With DFT (r2SCAN), we obtain for In15Ir32B32P (C2/m) a calculated E_gap of 0.00 eV.

With the study of a defect (r2SCAN+rVV10, against HSE06's band edges), we obtain for Be in an interstitial position (Be_i) in MgZnSn2As4 (magnesium zinc tin arsenide) (I-4) a ΔH_f of the defect at E_F = E_VBM + E_g/2 in its most favorable growth limit of 1.99 eV and an interstitial formation energy at mid-gap (elemental reference) of 1.43 eV.

Calculations on Cs3Tb2Br9 (cesium terbium bromide) (R-3c) with hybrid DFT (HSE06) (remark: 4f levels left out) yield a calculated E_gap of 5.11 eV.

Calculations on AgCd2InS4 (silver cadmium indium sulfide) (Pmn2_1) with the study of doping limits (r2SCAN+rVV10, against HSE06's band edges) yield an E_CBM − E_pin for n-type doping of 0.32 eV and an E_pin(p-type) − E_VBM of 0.74 eV.

With r2SCAN+rVV10, we obtain for intermetallic Sr3NiZn2 (Pnma) (remark: the magnetic order is undecided) a max. atomic moment of 0.07 Bohr magnetons, a magnetization of 0.02 T and an unsigned degree of spin polarisation at E_F of 2 %.

Calculations on G-phase Ni16Nb6Ge7 with r2SCAN, from the Fermi surface yield a mean plasma frequency of 1.80 eV.

Calculations on intermetallic Tm6Fe2Tl (Immm) with DFT (r2SCAN) (remark: 4f levels left out) yield a calculated E_gap of 0.00 eV.

Calculations on K3InP2 (potassium indium phosphide) (Ibam) with DD-r2SCANH with spin-orbit coupling yield a calculated E_gap of 2.00 eV.

With DFT (r2SCAN), we obtain for Ni25Si9 (nickel silicide) (P-3) a mean energy for a set of vacant lattice sites of 0.62 eV.

Calculations on NbZn (Fd-3m) with DFT (r2SCAN) yield an average volume per atom of 15.8 A^3/atom.

With hybrid DFT (HSE06), we obtain for PoO2 (Pbca) a calculated E_gap of 3.62 eV.

Calculations on intermetallic ZrBi (Fm-3m) with r2SCAN+rVV10 yield an average volume per atom of 26.5 A^3/atom. In the lab, ZrBi (Cmcm) shows a volume of 24.80 Å³/atom (293 K, diffraction).

With DFT (r2SCAN), we obtain for the YCa2SbO6(11-20) surface (R-3) (on: anion) a ΔE_H* (anion site) of -0.61 eV.

Calculations on ScTe2 (scandium telluride) (Pnma) with r2SCAN+rVV10 yield a net magnetic moment μ of 0.00 μB/atom.

With a search for surface states (r2SCAN), we obtain for TlPO3 (P-42_1c) a calculated intrusion of empty surface bands into the bulk gap of 0.01 eV, a calculated band gap narrowing due to occupied surface states of 0.03 eV and a calculated energy range of the band gap covered by surface states of 0.04 eV.

With an optimally tuned hybrid (PBE-based, with a spin-orbit correction), we obtain for 2H-GaS a calculated band gap indirectness (E_dir − E_g) from the optimally tuned hybrid of 0.31 eV.